First-principles data

According to r2SCAN+rVV10, HfNiGe (No. 216) has an energy of formation of -0.8 eV per atom.
At the HSE level, ZrCuAl (No. 187) (remark: doubtful: it includes the strain energy of another functional's geometry) shows an energy of formation of -0.4 eV per atom.
As measured, TiSi2 (Fddd) has a formation enthalpy of -170 kJ/mol (give or take 0.029, by high-temperature calorimetry). According to HSE, C40 TiSi2 (P6222) (remark: doubtful: it includes the strain energy of another functional's geometry) has an energy of formation of -0.6 eV per atom.
At the r²SCAN level, CuAsO4 (No. 109) (remark: doubtful) shows an energy of formation of -1.0 eV per atom.
At the AM05 level, MgHg3STe3 (No. 38) (remark: doubtful: it includes the strain energy of another functional's geometry) shows an energy of formation of -0.3 eV per atom.
At the r2SCAN+rVV10 level, VMo4Si10 (No. 139) (remark: doubtful: it includes the strain energy of another functional's geometry) shows an energy of formation of -0.5 eV per atom.
According to HSE, Ti5VPd3 (No. 42) (remark: doubtful: it includes the strain energy of another functional's geometry) has an energy of formation of -0.4 eV per atom.
According to GGA-PBEsol, Hf3TiAu4 (Fmm2) has an energy of formation of -0.5 eV per atom.
At the GGA-PBEsol level, Rh3Cu7 (No. 12) shows an energy of formation of 0.1 eV per atom.
According to r2SCAN+D3(BJ), LaNbO4 (No. 36) has an energy of formation of -3.4 eV per atom.
At the BEEF-vdW level, Cu4GaGe (No. 74) shows an energy of formation of 0.0 eV per atom.
According to AM05, CsRbI2Cl12 (No. 166) has an energy of formation of -0.8 eV per atom.
According to GGA-PBEsol, CsRbAs3 (No. 69) has an energy of formation of -0.4 eV per atom.
According to PET-OMat-S (machine-learned potential), Ti5Ga2N3 (R-3m) has an energy of formation of -1.3 eV per atom.
According to SevenNet-0+D3(BJ) (machine-learned potential), MgCd2Se3 (No. 12) has an energy of formation of -0.8 eV per atom.
According to PET-MAD-S 1.6 (machine-learned potential), Ga7AlP2Sb6 (No. 160) has an energy of formation of -0.3 eV per atom.
At the r²SCAN level, Mg2Cd3S4Te (No. 160) shows an energy of formation of -1.0 eV per atom.
According to SevenNet-l3i5+D3(BJ) (machine-learned potential), AlMgZnSbO6 (R3) has an energy of formation of -2.2 eV per atom.
At the r²SCAN level, Hf3BSe3 (No. 11) shows an energy of formation of -1.3 eV per atom.
According to MACE-MPA-0 (machine-learned potential), BaAu6Ge (R-3m) has an energy of formation of -0.3 eV per atom.
According to optB88-vdW, W6Ag (No. 12) (remark: doubtful: it includes the strain energy of another functional's geometry) has an energy of formation of 0.3 eV per atom.
At the PET-OMat-S (machine-learned potential) level, ScSbTe3 (Pnma) shows an energy of formation of -0.7 eV per atom.
At the r²SCAN level, Zr6C5 (No. 12) shows an energy of formation of -1.0 eV per atom.
At the vdW-DF2 level, MoCu2Ru2Ni3 (Pmm2) shows an energy of formation of 0.1 eV per atom.
According to SevenNet-0 (machine-learned potential), AgC2S2O6F6 (No. 2) (remark: doubtful: it includes the strain energy of another functional's geometry) has an energy of formation of -1.2 eV per atom.
According to GGA-PBEsol, NaAgIn2Te4 (No. 121) has an energy of formation of -0.3 eV per atom.
At the AM05 level, NbIr3 (No. 194) shows an energy of formation of -0.6 eV per atom.
According to r²SCAN, Fe2AgS3 (No. 64) has an energy of formation of -0.2 eV per atom.
At the r2SCAN+D3(BJ) level, θ-CuGa2 (remark: doubtful: it includes the strain energy of another functional's geometry) shows an energy of formation of -0.1 eV per atom.
According to PET-OMAD-S (machine-learned potential), Hf3ZrRh2 (No. 123) has an energy of formation of -0.6 eV per atom.
According to GGA-PBEsol, Fe5Al3 (No. 65) has an energy of formation of -0.3 eV per atom.
At the r2SCAN+D3(BJ)-ATM+SOC level, Mg8SiSn3 (No. 221) shows an energy of formation of -0.2 eV per atom.